As measured, unstrained GaAs (F-43m) has a highest zone-centre phonon of 267.5 cm⁻¹ (zone-centre TO phonon). Calculations on zinc-blende gallium arsenide (-3% biaxial strain in the (001) plane) with GGA-PBEsol (remark: without LO-TO splitting) yield a top zone-centre optical mode of 277 cm⁻¹. With r2SCAN meta-GGA, we obtain for GaAl4P4As [No. 160] (at 8 GPa) (remark: without LO-TO splitting) a top zone-centre optical mode of 517 cm⁻¹. As measured, AgGaO2 (3-layer polytype, R-3m) has a highest zone-centre phonon of 674 cm⁻¹ (powder, Raman). With MACE-MPA-0 (machine-learned potential), we obtain for silver gallium oxide [No. 122] (remark: without LO-TO splitting) a top zone-centre optical mode of 670 cm⁻¹. Calculations on Ga3As2Bi [No. 119] with GGA-PBE (remark: without LO-TO splitting) yield a top zone-centre optical mode of 229 cm⁻¹. Measurements on Si0.5Ge0.5 (diamond-type random alloy, Fd-3m) find a highest zone-centre phonon of 490 cm⁻¹ (film, 300 K, Raman scattering). With GGA-PBEsol, we obtain for wurtzite Si0.5Ge0.5 (+2.4% uniaxial strain along [11-20]) (remark: without LO-TO splitting) a top zone-centre optical mode of 402 cm⁻¹. Measurements on MoSSe (Janus 2H-type monolayer, P3m1) find a highest zone-centre phonon of 441 cm⁻¹ (monolayer, 298 K, Raman). Calculations on MoSSe [No. 187] with PBE+D3(BJ) (remark: without LO-TO splitting) yield a top zone-centre optical mode of 456 cm⁻¹. Calculations on ordered Ga0.75Al0.25P [No. 156] (on the lattice of Ga3AlAs4) with MACE-MPA-0 (machine-learned potential) (remark: without LO-TO splitting) yield a top zone-centre optical mode of 367 cm⁻¹. With PET-MAD-S 1.6 (machine-learned potential), we obtain for PdPtSbPb [No. 156] (remark: without LO-TO splitting) a top zone-centre optical mode of 188 cm⁻¹. Calculations on ordered Hg0.25Zn0.75S [No. 6] with PET-OMAD-S (machine-learned potential) (remark: without LO-TO splitting) yield a top zone-centre optical mode of 338 cm⁻¹. With r2SCAN meta-GGA, we obtain for ordered Ge0.5Si0.5C [No. 156] (remark: without LO-TO splitting) a top zone-centre optical mode of 813 cm⁻¹. With MACE-MPA-0 (machine-learned potential), we obtain for ScSi2NbO8 [No. 119] (remark: without LO-TO splitting) a top zone-centre optical mode of 977 cm⁻¹. With DFT-LDA, we obtain for Cu2InAlO4 [P-3m1] (remark: without LO-TO splitting) a top zone-centre optical mode of 771 cm⁻¹. Measurements on unstrained ZnSe (zinc blende, F-43m) find a highest zone-centre phonon of 205 cm⁻¹ (powder, 300 K, Raman scattering). Calculations on wurtzite zinc selenide [No. 186] (+3% biaxial strain in the (0001) plane) with Stillinger-Weber (force field) (remark: without LO-TO splitting) yield a top zone-centre optical mode of 327 cm⁻¹. In the lab, YTaO4 (M fergusonite (monoclinic)) shows a highest zone-centre phonon of 825 cm⁻¹ (Raman-active modes only, Raman spectroscopy). Calculations on yttrium tantalate [No. 65] with SevenNet-0 (machine-learned potential) (remark: without LO-TO splitting) yield a top zone-centre optical mode of 771 cm⁻¹. Calculations on nickel disilicide [No. 225] (-0.8% uniaxial strain along [001]) with PET-OMAD-S (machine-learned potential) (remark: without LO-TO splitting) yield a top zone-centre optical mode of 326 cm⁻¹. With PET-MAD-S 1.6 (machine-learned potential), we obtain for NaLi2F3 [No. 10] (remark: without LO-TO splitting) a top zone-centre optical mode of 539 cm⁻¹. Calculations on a sheet of WMoSe4 with r2SCAN+SOC (remark: without LO-TO splitting) yield a top zone-centre optical mode of 342 cm⁻¹. Calculations on ordered MgS0.8Se0.2 [No. 139] with DFT-LDA (remark: without LO-TO splitting) yield a top zone-centre optical mode of 354 cm⁻¹. Calculations on ordered Hf0.5Zr0.5Se2 [No. 164] (+2% biaxial strain in the (0001) plane) with DFT-LDA (remark: without LO-TO splitting) yield a top zone-centre optical mode of 249 cm⁻¹. Calculations on SrAl4 [No. 139] with PET-OMat-S (machine-learned potential) (remark: without LO-TO splitting) yield a top zone-centre optical mode of 354 cm⁻¹. With PW91, we obtain for a sheet of GeSe2 (remark: without LO-TO splitting) a top zone-centre optical mode of 286 cm⁻¹. With r2SCAN meta-GGA, we obtain for AlB2-type hafnium diboride (-1.5% uniaxial strain along [0001]) (remark: without LO-TO splitting) a top zone-centre optical mode of 805 cm⁻¹. Measurements on Sc2O3 (Ia-3) find a highest zone-centre phonon of 669 cm⁻¹ (powder, Raman). With SevenNet-0 (machine-learned potential), we obtain for scandium oxide [No. 160] (remark: without LO-TO splitting) a top zone-centre optical mode of 594 cm⁻¹. Calculations on Ge2BiSbTe5 [No. 160] with optB88-vdW (remark: without LO-TO splitting) yield a top zone-centre optical mode of 179 cm⁻¹. Measurements on unstrained CuInSe2 (I-42d) find a highest zone-centre phonon of 212 cm⁻¹ (unpolarised far-infrared reflectivity). With GGA-PBEsol, we obtain for copper indium diselenide [No. 156] (-1% biaxial strain in the (0001) plane) (remark: without LO-TO splitting) a top zone-centre optical mode of 226 cm⁻¹. Experimentally, BN (hexagonal, AA' stacking, P63/mmc) has a highest zone-centre phonon of 1367 cm⁻¹ (infrared spectroscopy). Calculations on boron nitride [No. 42] with DFT-LDA (remark: without LO-TO splitting) yield a top zone-centre optical mode of 1419 cm⁻¹. Calculations on ScAlN2 [P4/mmm] with GGA-PBE (remark: without LO-TO splitting) yield a top zone-centre optical mode of 615 cm⁻¹. Calculations on lead metasilicate [No. 221] (on the lattice of PbGeO3) with GGA-PBEsol (remark: without LO-TO splitting) yield a top zone-centre optical mode of 449 cm⁻¹. With PET-OMat-S (machine-learned potential), we obtain for Ba2Pt5Pd5 [Cmmm] (remark: without LO-TO splitting) a top zone-centre optical mode of 225 cm⁻¹. Calculations on GaAlPSb [No. 25] (on the lattice of GaAlAsSb) with SevenNet-0 (machine-learned potential) (remark: without LO-TO splitting) yield a top zone-centre optical mode of 318 cm⁻¹. With GGA-PBEsol, we obtain for strontium hydride [No. 62] (on the lattice of BaH2) (remark: without LO-TO splitting) a top zone-centre optical mode of 872 cm⁻¹. Experimentally, RbF (Fm-3m) has a highest zone-centre phonon of 156 cm⁻¹ (far-infrared reflection). Calculations on RbF [P63/mmc] with GGA-PBE (remark: without LO-TO splitting) yield a top zone-centre optical mode of 168 cm⁻¹.